DFT results

PN2H (P212121, orthorhombic) by HSE06 with spin-orbit coupling → CB-edge spin splitting Δ_c from HSE06 0.000 meV, HSE06+SOC band gap 6.20 eV, valence-band-edge spin splitting calculated with HSE06 0.000 meV, linear spin-splitting coefficient at the valence band maximum (HSE06) 0.01 eV Å, coefficient of the k-linear term in the conduction-band-edge spin splitting calculated with HSE06 0.01 eV Å, HSE06 lowest direct band gap minus fundamental band gap, both including spin–orbit coupling 0.00 eV
AuPS4 (P-1, triclinic) by HSE06 with spin-orbit coupling → CB-edge spin splitting Δ_c from HSE06 0.000 meV, HSE06+SOC band gap 1.81 eV, valence-band-edge spin splitting calculated with HSE06 0.000 meV, linear spin-splitting coefficient at the valence band maximum (HSE06) 0.00 eV Å, coefficient of the k-linear term in the conduction-band-edge spin splitting calculated with HSE06 0.00 eV Å, HSE06 lowest direct band gap minus fundamental band gap, both including spin–orbit coupling 0.47 eV
Ga3O3(AsO4) (R3m, rhombohedral) by HSE06 with spin-orbit coupling → CB-edge spin splitting Δ_c from HSE06 0.000 meV, HSE06+SOC band gap 4.67 eV, valence-band-edge spin splitting calculated with HSE06 0.000 meV, linear spin-splitting coefficient at the valence band maximum (HSE06) 0.0064 eV Å, coefficient of the k-linear term in the conduction-band-edge spin splitting calculated with HSE06 0.01 eV Å, HSE06 lowest direct band gap minus fundamental band gap, both including spin–orbit coupling 0.07 eV
GaN by HSE06 with spin-orbit coupling → CB-edge spin splitting Δ_c from HSE06 0.000 meV, HSE06+SOC band gap 3.24 eV, valence-band-edge spin splitting calculated with HSE06 0.000 meV, linear spin-splitting coefficient at the valence band maximum (HSE06) 0.00 eV Å, coefficient of the k-linear term in the conduction-band-edge spin splitting calculated with HSE06 0.01 eV Å, HSE06 lowest direct band gap minus fundamental band gap, both including spin–orbit coupling 0.00 eV; vs experimental value: band gap 3.4 eV (wurtzite, optical)
Ca4SbAsO (I4mm) by HSE06 with spin-orbit coupling → CB-edge spin splitting Δ_c from HSE06 0.000 meV, HSE06+SOC band gap 1.63 eV, valence-band-edge spin splitting calculated with HSE06 0.000 meV, HSE06 valence-band split-off energy 0.443 eV, linear spin-splitting coefficient at the valence band maximum (HSE06) 0.00 eV Å, coefficient of the k-linear term in the conduction-band-edge spin splitting calculated with HSE06 0.00 eV Å
LaWN3 (R3m, rhombohedral) by HSE06 with spin-orbit coupling → CB-edge spin splitting Δ_c from HSE06 234 meV, HSE06+SOC band gap 1.28 eV, valence-band-edge spin splitting calculated with HSE06 0.000 meV, linear spin-splitting coefficient at the valence band maximum (HSE06) 0.00 eV Å, HSE06 lowest direct band gap minus fundamental band gap, both including spin–orbit coupling 1.11 eV, valley splitting at the valence band maximum (HSE06) 0.000 meV; vs experimental value: LaWN3 (R3c): band gap 1.2 eV (powder)